Calculated properties

Compound; Symmetry; Case; Functional; Remark; Result; observed
In7GaAs6Sb2; Pm, #6; -0.8% isotropic strain within the (100) plane; DFT (PBEsol); -; calculated energy gap 0.00 eV; -
α-GeS; -; -2.4% isotropic strain within the (100) plane; revPBE; -; hole effective mass (harmonic mean over directions) 0.324 m_0; unstrained GeS (orthorhombic layered, Pnma): hole mass = 1.59 m_e (along b, 77 K, ARPES)
W3MoO12; I4mm; -0.8% uniaxial strain along [001]; HSE06@PBE; -; calculated energy gap 1.99 eV; -
sodium ytterbium selenide (NaYbSe2); R-3m, #166; -; mBJ+SOC; 4f levels left out; calculated energy gap 2.72 eV; band gap = 1.9 eV (optical absorption)
BiSbSTe2; R3m, #160; -; DFT-LDA; without LO-TO splitting; ω_max(Γ) 203 cm^-1; -
MgInAlO4; R3m; -1.2% uniaxial strain along [0001]; SevenNet-l3i5 (machine-learned potential); -; "energy difference ΔE with respect to the unstrained lattice 0.977 meV per atom; uniaxial stress (tension positive) -2.241 GPa"; -
Ga3PAsSb; P3m1, #156; -; DFT (PBEsol); -; mean atomic volume 23.7 Å³/atom; -
Na3AgS2; Ibam; -; RPBE; doubtful; hole effective mass (harmonic mean over directions) 1.496 m_0; -
Sb2S3; C2/m, #12; -; r²SCANh; -; calculated lowest direct bandgap 1.898 eV; Sb2S3 (Pnma): smallest direct gap = 1.72 eV (single crystal, optical absorption)
Cs2SrZnBr6; I4/m; -; PBE+D3(BJ); doubtful: it includes the strain energy of another functional's geometry; formation energy per atom -1.83 eV atom⁻¹; -
Ti-Ta-Al compound TiTa2Al9; Fmmm, #69; +1.5% biaxial strain in (001), no Poisson relaxation; EAM (force field); without LO-TO splitting; ω_max(Γ) 299 cm^-1; -
Hg6PSb; P-6m2, #187; -; PBE+D3(BJ); -; mean atomic volume 23.4 Å³/atom; -